Computed values

LDA gives Br2Sn (C2/m) (+1.5% [100] uniaxial strain, lateral dimensions fixed) (remark: without LO-TO splitting) a highest-frequency Γ mode without LO–TO splitting of 160 1/cm.

HSE12s gives Au2CoRu (I-4m2) (remark: without LO-TO splitting) a highest-frequency Γ mode without LO–TO splitting of 178 1/cm.

vdW-DF2 gives Sr4Cd (Pm-3m) (remark: without LO-TO splitting) a highest-frequency Γ mode without LO–TO splitting of 141 1/cm.

rVV10 gives SnGeSb2Se5 (R3m) (remark: without LO-TO splitting) a highest-frequency Γ mode without LO–TO splitting of 192 1/cm.

PET-OMAD-S (machine-learned potential) predicts that BaIn4Bi2 (C2/m) (remark: doubtful: it relaxed to a cell whose proportions differ from the given one's by over 8%; without LO-TO splitting) has a highest-frequency Γ mode without LO–TO splitting of 129 1/cm.

HSE06 gives BaGaPdSr (R3m) (remark: without LO-TO splitting) a highest-frequency Γ mode without LO–TO splitting of 163 1/cm.

HSE06 predicts that Si4Ge3Sn (Cm) (remark: without LO-TO splitting) has a highest-frequency Γ mode without LO–TO splitting of 508 1/cm.

SevenNet-0 (machine-learned potential) gives Ti3W2 (R-3m) (remark: without LO-TO splitting) a highest-frequency Γ mode without LO–TO splitting of 227 1/cm.

PET-OMAD-S+D3(BJ) (machine-learned potential) predicts that BF4H3O (P-1) (3 GPa) (remark: without LO-TO splitting) has a highest-frequency Γ mode without LO–TO splitting of 3116 1/cm.

GGA-PBEsol predicts that Ag2C3CuN3S3 (Cm) (ε_biax = +1.2% in the (001) plane) (remark: without LO-TO splitting) has a highest-frequency Γ mode without LO–TO splitting of 2164 1/cm.

r²SCAN predicts that AlCZr2 (R3m) (remark: without LO-TO splitting) has a highest-frequency Γ mode without LO–TO splitting of 570 1/cm.

r²SCAN gives Ga2Al4N3As3 (Pmm2) (remark: without LO-TO splitting) a highest-frequency Γ mode without LO–TO splitting of 612 1/cm.

SevenNet-0 (machine-learned potential) predicts that CdHgS4Zn2 (Cm) (remark: without LO-TO splitting) has a highest-frequency Γ mode without LO–TO splitting of 284 1/cm.

HSE06 gives CsHO (Cmc21) (ε_biax = +3% in the (001) plane) (remark: without LO-TO splitting) a highest-frequency Γ mode without LO–TO splitting of 3784 1/cm.

GGA-PBEsol gives Cl4CsInK2 (P2/m) (remark: without LO-TO splitting) a highest-frequency Γ mode without LO–TO splitting of 154 1/cm.

r2SCAN+D3(BJ)-ATM gives Mg2O4Ti (P-3m1) (remark: without LO-TO splitting) a highest-frequency Γ mode without LO–TO splitting of 775 1/cm. Measurements on Mg2O4Ti (alloy, Fd-3m) find a highest zone-centre phonon of 728 cm⁻¹ (Raman spectroscopy).

PET-OMat-S (machine-learned potential) predicts that As4CdHgSr4 (Cm) (remark: without LO-TO splitting) has a highest-frequency Γ mode without LO–TO splitting of 166 1/cm.

r2SCAN+D3(BJ) predicts that antimonselite (Sb2Se3) (ε_biax = -2% in the (100) plane) (remark: without LO-TO splitting) has a highest-frequency Γ mode without LO–TO splitting of 232 1/cm. As measured, unstrained Sb2Se3 (orthorhombic Pbnm, Pnma) has a highest zone-centre phonon of 213.3 cm⁻¹ (single crystal, Raman spectroscopy).

r2SCAN+D3(BJ)-ATM predicts that ordered Mg0.25Zn0.75Te (Pm) (remark: without LO-TO splitting) has a highest-frequency Γ mode without LO–TO splitting of 276 1/cm.

HSE06 predicts that rock-salt InSe (Fm-3m) (+3% uniaxial strain along [001], other dimensions held) (remark: without LO-TO splitting) has a highest-frequency Γ mode without LO–TO splitting of 91 1/cm. In experiments on unstrained InSe (gamma (layered), R3m), the highest zone-centre phonon is 227 cm⁻¹ (Raman).

HSE06 gives GaRbTe2 (I4/mcm) (remark: without LO-TO splitting) a highest-frequency Γ mode without LO–TO splitting of 229 1/cm.

GFN1-xTB (tight binding) gives In5NP3As (Imm2) (-2% uniaxial strain along [100]) (remark: without LO-TO splitting) a highest-frequency Γ mode without LO–TO splitting of 392 1/cm.

GGA-PBEsol predicts that At3Ga2 (I41/amd) (remark: without LO-TO splitting) has a highest-frequency Γ mode without LO–TO splitting of 122 1/cm.

r²SCAN gives Au2SnTe4Zn (I-4) (remark: without LO-TO splitting) a highest-frequency Γ mode without LO–TO splitting of 177 1/cm.